- sodium hexafluorotantalate in No. 225: r²SCAN0 volume 18.0 Å³ per atom
- Be16Ni7W6 in No. 225, spin-paired calculation: r2SCAN volume 9.9 Å³ per atom
- CsFeO3 in No. 194: r²SCAN+U volume 17.0 Å³ per atom
- CuH6LaSr in No. 156: r²SCANh volume 10.9 Å³ per atom
- AuCu3I6 in No. 12: r²SCAN+rVV10 volume 30.6 Å³ per atom
- AgCl6Tc in No. 2: r2SCAN volume 23.3 Å³ per atom
- indium(III) arsenide: r2SCAN volume 28.5 Å³ per atom [experimental value: volume = 27.79 Å³/atom (diffraction)]
- Bi3Cd2Na3 in No. 63: r²SCAN+rVV10 volume 29.9 Å³ per atom